NpBr4 (C2/m): calculated and measured properties

### Formation energy
| source | value | notes |
|---|---|---|
| r²SCAN+rVV10 | -1.59 eV/atom | calculated |
| expt. | -184.5 kcal/mol, or -1.6 eV/atom | formation enthalpy, 298 K, solution calorimetry |
| expt. | -183 kcal/mol, or -1.59 eV/atom | formation enthalpy, 298 K |
| expt. | -771.4 kJ/mol, or -1.599 eV/atom | formation enthalpy, 298.15 K, value selected in the NEA critical review |